CuSeO3 (space group P21/m), on the lattice of AgSeO3
functional: HISS
largest spin moment on one atom: 0.763 μB
lab value: unstrained CuSeO3 (monoclinic, P21/c): ordered moment = 0.46 μB (for Cu, 1.5 K, neutron diffraction)

ZnAgLiSiSe3Te (space group P1, No. 1)
functional: MACE-MPA-0 (machine-learned potential)
formation energy: -0.54 eV per atom

B-V2O5 (space group C2/c), +4.5% biaxial strain in the (010) plane
functional: PET-OMat-S (machine-learned potential)
volume: 11.3 Å³ per atom
lab value: unstrained V2O5 (Pmmn): volume = 12.91 Å³/atom (diffraction)

La2OS2 (space group Ibam)
functional: DD-r2SCANH
calculated band gap: 2.38 eV

Cr3V2 (space group I4/mmm, No. 139), -0.5% biaxial strain in the (110) plane
functional: GGA-PBEsol
volume: 11.7 Å³ per atom

AlTaB4 (space group P6/mmm, No. 191)
functional: GGA-PBEsol
lowest optical phonon at the zone centre (negative if imaginary): 149.5 cm⁻¹

CoAlGe (space group P4/nmm), +2% biaxial strain in the (110) plane
functional: r2SCAN+SOC
net magnetic moment: 0.20 μB per atom

AlZn2AgSr (space group Imm2, No. 44)
functional: GGA-PBEsol
bulk modulus: 61 GPa

Hg2Cd3Se5 (space group R3m, No. 160), -0.5% biaxial strain in the (10-10) plane
functional: GGA-PBEsol
energy relative to the unstrained cell: 0.290 meV/atom
mean in-plane stress, positive in tension: -0.333 GPa

Cr3Co4Zn (space group R-3m)
functional: r2SCAN+rVV10
density of states within about 0.2 eV of the Fermi level: 0.762 states/eV per atom
spin polarisation near the Fermi level: 74.18 %
largest spin moment on one atom: 1.388 μB

Cu4AuHf (space group F-43m, No. 216), +2% biaxial strain in the (001) plane, other dimensions held
functional: r2SCAN meta-GGA
density of states within about 0.2 eV of the Fermi level: 0.494 states/eV per atom
energy relative to the unstrained cell: 12.62 meV/atom
mean in-plane stress, positive in tension: 6.997 GPa

HgNa2SiS3Te (space group Cm, No. 8)
functional: GGA-PBEsol
formation energy: -0.68 eV per atom